Simulation summary

Ga₂AlBAs₄ (No. 111) / hybrid DFT (HSE06) / theoretical widest DOS gap near the Fermi level E_F 1.177 eV / theoretical E_gap (HOMO-LUMO) 1.177 eV
TiI₂O₇ (No. 36), neutral V(O) (site 4 of 4), 40-atom supercell / r2SCAN50 / theoretical widest DOS gap near the Fermi level E_F 6.263 eV / theoretical E_gap (HOMO-LUMO) 6.263 eV
Cu₂CdSiSSe₃ (No. 8), Te(S), 1 in every 4 substituted / hybrid DFT (HSE06) / theoretical widest DOS gap near the Fermi level E_F 1.468 eV / theoretical E_gap (HOMO-LUMO) 1.468 eV
Na₂CdMnCl₆ (No. 146), neutral V(Na) (site 1 of 2), 30-atom supercell / DFT (r2SCAN) / theoretical widest DOS gap near the Fermi level E_F 2.358 eV / theoretical E_gap (HOMO-LUMO) 0.000 eV
MgZn2Te3 (I-4m2) / hybrid DFT (HSE06) / theoretical widest DOS gap near the Fermi level E_F 2.428 eV / theoretical E_gap (HOMO-LUMO) 2.428 eV
alpha-SrSiO₃, Au(Si) (site 2 of 2), 1 in every 6 substituted / PBEsol+U / theoretical widest DOS gap near the Fermi level E_F 2.565 eV / theoretical E_gap (HOMO-LUMO) 0.250 eV
Zn7Se2Te5 (Cm), Cl substituting for Te (site 5 of 5), 1 in 15 / hybrid DFT (HSE06) / theoretical widest DOS gap near the Fermi level E_F 1.373 eV / theoretical E_gap (HOMO-LUMO) 0.000 eV
Cs₂PoCl₂Br₄ (No. 139), I(Br), 1 in every 16 substituted / vdW-DF-cx / theoretical widest DOS gap near the Fermi level E_F 2.538 eV / theoretical E_gap (HOMO-LUMO) 2.538 eV
half-Heusler ThRhSb / r2SCAN+SOC / theoretical widest DOS gap near the Fermi level E_F 0.903 eV / theoretical E_gap (HOMO-LUMO) 0.903 eV
ordered Cd₀.₂Hg₀.₆Zn₀.₂S (No. 8), neutral Hg(S) (site 1 of 5), 30-atom supercell / TPSSh / theoretical widest DOS gap near the Fermi level E_F 0.556 eV / theoretical E_gap (HOMO-LUMO) 0.000 eV / max. atomic spin moment m_s 0.000 μ_B
MgZn7O8 (R3m), Sn substituting for Zn (site 4 of 7), 1 in 21 / hybrid DFT (HSE06) / theoretical widest DOS gap near the Fermi level E_F 1.013 eV / theoretical E_gap (HOMO-LUMO) 0.766 eV / total magnetic moment per cell 0.000 μ_B / max. atomic spin moment m_s 0.000 μ_B
tetradymite-type Bi₂Se₂Te, Ge(Te), 1 in every 7 substituted / r2SCAN+D3(BJ) / theoretical widest DOS gap near the Fermi level E_F 0.929 eV / theoretical E_gap (HOMO-LUMO) 0.000 eV [measured: undoped Bi2Se2Te (alloy, R-3m): band gap = 0.25 eV (ARPES at 10-80 K)]
CdHg₂SeTe₂ (No. 119), Al(Cd), 1 in every 5 substituted / hybrid DFT (HSE06) / theoretical widest DOS gap near the Fermi level E_F 0.306 eV / theoretical E_gap (HOMO-LUMO) 0.000 eV
CaGe₂O₅ (No. 2), Pt(Ca), 1 in every 4 substituted / optB88-vdW / theoretical widest DOS gap near the Fermi level E_F 0.780 eV / theoretical E_gap (HOMO-LUMO) 0.780 eV
C-type Y₂O₃, Ce(Y) (site 1 of 2), 1 in every 16 substituted / hybrid DFT (HSE06) / theoretical widest DOS gap near the Fermi level E_F 3.110 eV / theoretical E_gap (HOMO-LUMO) 2.610 eV / total magnetic moment per cell 1 μ_B / max. atomic spin moment m_s 0.921 μ_B [measured: undoped Y2O3 (Ia-3): band gap = 5.6 eV (approximate value)]
GaAl6As6Sb (Cm), neutral H interstitial, 42-atom cell / rev-vdW-DF2 / theoretical widest DOS gap near the Fermi level E_F 1.216 eV / theoretical E_gap (HOMO-LUMO) 0.000 eV